DFT results

Formula	Symmetry	System	Theory	Volume [Å³ per atom]	observed
CGeSi₃	C2/m, No. 12	-	r2SCAN	16.4	-
TaS₂	Fmm2, No. 42	started as Fmm2	optB88-vdW	19.8	TaS2 (P63/mmc): volume 19.18 Å³/atom (diffraction)